Calculated properties

* AuO (I41/a), (110) surface, 12.0 Å film: HSE calculated Eg 0.0 eV
* orthorhombic TiMoSiGe (Pmm2, #25), In substitutional on Ge, 1 of 8 replaced: r2SCAN+SOC mean density of states in a window of roughly ±0.4 eV centred on EF 0.626 states/eV per atom
* NiTeO4 (Imma): HSE (remark: not the ground state) largest local spin magnetic moment μ_spin 1.735 Bohr magnetons
* trigonal Sr3Fe2SnO9 (P-3, #147), neutral Fe vacancy, cell size N_atoms = 45: r²SCAN mean density of states in a window of roughly ±0.4 eV centred on EF 0.151 states/eV per atom, spin polarization near EF 28.31 %, net spin magnetization integrated over the cell 16 Bohr magnetons, largest local spin magnetic moment μ_spin 2.935 Bohr magnetons
* triclinic HfTi2N3 (P-1, #2), neutral N vacancy (site 2 of 4), 24-atom supercell, referenced to the pure elements: r²SCAN formation energy E_f 3.2 eV
* rhombohedral PbGe2Br6 (R-3m, #166), neutral Ge vacancy, 36-atom supercell, referenced to the pure elements: HSE (remark: doubtful: it includes the strain energy of another functional's geometry) formation energy E_f 2.4 eV
* beta-MoGe2 (I4/mmm), (100) surface, 4.9 Å film: GGA-PBEsol surface energy per unit area 2.0 J/m^2
* orthorhombic GaAl2P3 (C2221, #20), (110) surface, film 10.4 angstroms in thickness: GGA-PBEsol electron affinity χ 4.8 eV
* hexagonal Sc2SbSe (P-6m2, #187), Bi substitutional on Sb, 1 of 12 replaced: GGA-PBEsol ΔE_sub 0.6 eV
* boron carbide (B13C2), N substitutional on B (next to 5 B and 1 C), 1 of 52 replaced: r²SCAN mean density of states in a window of roughly ±0.4 eV centred on EF 0.158 states/eV per atom
* cubic GdFe2 (Fd-3m, #227), Al substitutional on Fe, 1 of 16 replaced: GGA-PBEsol a 7.164 angstrom, average of the 6 shortest interatomic distances from the doping site 2.577 angstrom, change in cell volume per atom 1.887 %
* β-InSe, Na substitutional on In, 1 of 16 replaced: HSE06+D3(BJ) calculated width of the largest electronic gap close to EF 0.699 eV, calculated ε(lowest unoccupied) − ε(highest occupied) 0.699 eV; vs experiment: undoped InSe (P63/mmc): band gap 1.34 eV (12 K, photoluminescence)